Calculated properties

We ran r2SCAN+U on Ni4MnO5 (C2/m) and found that its crystal density is 6.48 g/cm^3 and its energy above the lowest-energy combination of other phases is 8 meV/atom.
We ran r²SCAN on IrNbSi (Pnma) and found that its total magnetic moment per atom is 0.00 μ_B/atom.
We ran r²SCAN on TiFeCsO4 (Cc) and found that its maximum local moment m_max is 3.51 μ_B, its net magnetization is 0.00 T and its lowest energy among non-FM spin configurations, referenced to FM is -297 meV per magnetic atom.
We ran PBE on AlAgLi2 (F-43m) and found that its atomic volume is 15.7 Å3/atom. In experiments on AlAgLi2 (F-43m), the volume is 16.00 Å³/atom (diffraction).